LAK run on CuAuSn8 (C222, #21) (remark: doubtful) finished: average DOS within approximately ±0.2 eV of the Fermi level = 0.456 states/eV per atom
DFT-LDA run on In2SbBi (P21/m, #11) finished: average DOS within approximately ±0.2 eV of the Fermi level = 0.281 states/eV per atom
AM05 run on Ti2MoNbRu4 (Pmmm, #47) finished: V/N = 14 Å³/atom
GGA-PBEsol run on RuCoPt2Si8 (P2/m), at 2.5 GPa finished: average DOS within approximately ±0.4 eV of the Fermi level = 0.286 states/eV per atom
rigid-ion Morse (force field) run on Mg4ZrTiO8 (C2/m) finished: lowest zone-centre optic mode frequency (negative when imaginary) = 154.6 cm^-1
r2SCAN+D3(BJ) run on CdSc2SnO6 (P-3m1, #164) finished: hole conductivity effective mass (directional harmonic mean) = 1.947 mₑ
DFT-LDA run on MgO (Fm-3m) finished: V/N = 9 Å³/atom [experiment: volume = 9.35 Å³/atom (300 K, diffraction)]
GGA-PBE run on PbZrS3 (P4mm, #99) finished: heat of formation = -1.0 eV per atom
r2SCAN meta-GGA run on WMo2 (Fmmm, #69), uniaxial [001] strain of +1% finished: average DOS within approximately ±0.2 eV of the Fermi level = 0.485 states/eV per atom, mean carrier speed at the Fermi energy = 8.246 10⁵ m/s
DFT-LDA run on PdAuAgBi (R-3m) finished: average DOS within approximately ±0.2 eV of the Fermi level = 0.311 states/eV per atom
DFT-LDA run on W3Mn3Pt2 (P-6m2, #187), ε_biax = -1.5% in the (11-20) plane finished: average DOS within approximately ±0.2 eV of the Fermi level = 0.913 states/eV per atom
GGA-PBE run on CaCdO2 (P4/mmm, #123), ε_biax = +2.4% in the (001) plane finished: E_strain = 9.200 meV/atom, mean in-plane stress σ∥ (positive = tensile) = 4.277 GPa
GGA-PBEsol run on CdMg3O4, freestanding sheet finished: hole conductivity effective mass (directional harmonic mean) = 2.187 mₑ
r2SCAN meta-GGA run on Sr2CrN3 (P-1), at 6 GPa finished: V/N = 15 Å³/atom [experiment: Sr2CrN3 (P-1) at ambient pressure: volume = 15.60 Å³/atom (173 K, diffraction)]
PET-OMat-S (machine-learned potential) run on TiMoN2 (P-6m2), at 9 GPa finished: V/N = 10 Å³/atom
PET-OMAD-S (machine-learned potential) run on NbW2Mo (Imm2, #44), [001]–[100] shear strain: +5.4% finished: E_strain = 12.64 meV/atom, shear stress τ = 4.759 GPa
r2SCAN meta-GGA run on LaFeAl2O6 (I-42m, #121) (remark: not the ground state) finished: V/N = 10 Å³/atom
PW91 run on ScRuP (P-62m, #189) finished: calculated energy band gap = 0.0 eV
GGA-PBE run on Ta2NbSi6 (C222), at 5 GPa finished: density of states at the Fermi level = 0.351 states/eV per atom
r2SCAN meta-GGA run on Ga2AlN2Sb (P3m1, #156) finished: volumetric mass density = 5.341 g/cc, mean nearest-neighbour (NN) spacing = 2.070 Å, cell parameter a = 3.138 Å, c-axis length = 11.53 Å, mean bond length between the N site and its 4 nearest neighbours = 1.935 Å
r2SCAN meta-GGA run on Mg2AgGe (F-43m) finished: V/N = 19 Å³/atom
r2SCAN meta-GGA run on cubic perovskite CaSnO3 (Pm-3m, #221) finished: V/N = 13 Å³/atom [experiment: volume = 12.28 Å³/atom (diffraction)]
GGA-PBE run on MnP2FeO6 (R3), -1% biaxial strain in the (0001) plane finished: cell parameter a = 5.567 Å, c-axis length = 17.20 Å, volumetric mass density = 2.900 g/cc, mean nearest-neighbour (NN) spacing = 1.658 Å, shortest Mn–neighbor distance in the first coordination shell = 2.025 Å, maximum first-shell bond length around manganese = 2.025 Å
RPBE+D3 run on AlGaAs2 (Pm) finished: calculated min. direct gap = 1.077 eV
GGA-PBEsol run on PbAl2ZrO6 (R32, #155) finished: effective mass of electrons = 1.34 mₑ
GGA-PBEsol run on K2OsCl4Br2 (Imm2, #44), at 1.5 GPa finished: average DOS within approximately ±0.2 eV of the Fermi level = 0.495 states/eV per atom, spin polarization around the Fermi energy = -93.38 %, largest atomic spin magnetic moment = 1.390 Bohr magnetons
MACE-MPA-0 (machine-learned potential) run on VF2 (P42/mnm), +1% biaxial strain in the (001) plane, other dimensions held finished: lowest zone-centre optic mode frequency (negative when imaginary) = 78.87 cm^-1
PET-OMat-S (machine-learned potential) run on Zn3HgS4 (P3m1, #156) finished: V/N = 22 Å³/atom
DFT-LDA run on Mg2SiO4 (P-3m1, #164), uniaxial [0001] strain of +2% finished: hole conductivity effective mass (directional harmonic mean) = 3.486 mₑ, E_strain = 4.002 meV/atom, tension-positive uniaxial stress = 6.619 GPa
GGA-PBEsol run on Li4TiCO6 (C2, #5) (remark: doubtful) finished: effective mass of electrons = 7.14 mₑ
GGA-PBEsol run on Fe3Co2Mn (P4/mmm, #123), ε_biax = -3% in the (001) plane finished: average DOS within approximately ±0.2 eV of the Fermi level = 1.001 states/eV per atom, spin polarization around the Fermi energy = -3.86 %, largest atomic spin magnetic moment = 2.736 Bohr magnetons
GGA-PBE run on CuPt-ordered InGaP2 (R3m), +1.5% biaxial strain in the (0001) plane, other dimensions held finished: lowest zone-centre optic mode frequency (negative when imaginary) = 65.52 cm^-1